1. Pt3Cd2 (C2/m): vdW-DF3-opt2 average volume per atom 16.7 Å^3/atom
2. NiAl (Pmmn): DFT-LDA average volume per atom 11.8 Å^3/atom; vs lab value: NiAl (Pm-3m): volume = 11.96 Å³/atom (diffraction)
3. YInGa₂N₄ (I-4): DFT (PBEsol) average volume per atom 13.8 Å^3/atom
4. moncheite (PtTe₂), (0001) biaxial strain, ε = -2.4%: SevenNet-0 (machine-learned potential) average volume per atom 28.5 Å^3/atom; vs lab value: unstrained PtTe2 (P-3m1): volume = 24.43 Å³/atom (diffraction)
5. Rh2GaGe (Fm-3m): r2SCAN meta-GGA average volume per atom 13.9 Å^3/atom
6. Sr₃SeTe₂ (P-3m1): r2SCAN meta-GGA average volume per atom 35.4 Å^3/atom
7. TlMgBiBr₆ (P312): HSE06 hybrid DFT average volume per atom 36.8 Å^3/atom
8. CaAuZn₂Sn (I4mm): DFT (PBEsol) average volume per atom 20.9 Å^3/atom
9. HfPdAgIn (F-43m): DFT (PBEsol) average volume per atom 17.8 Å^3/atom
10. AgSc₂BiSe₂ (I-4m2): PET-OMat-S (machine-learned potential) average volume per atom 31.2 Å^3/atom
11. ordered Hf₁.₅Zr₀.₅Al (P-3m1): DFT (PBEsol) average volume per atom 19.5 Å^3/atom
12. ScBiSb₂Se₂Te₄ (Pm), (010) biaxial strain, ε = +1%: r2SCAN+D3(BJ) average volume per atom 31.4 Å^3/atom
13. NbWAl (I4mm): DFT (PBEsol) average volume per atom 16.2 Å^3/atom
14. Fe3PbSb2 (P-6m2): BEEF-vdW average volume per atom 19.8 Å^3/atom
15. Cs3Rb3Au4I2 (C2/m): r2SCAN+D3(BJ)-ATM+SOC average volume per atom 47.1 Å^3/atom
16. RhAl₅ (I4/mcm): HSE06 hybrid DFT average volume per atom 16.4 Å^3/atom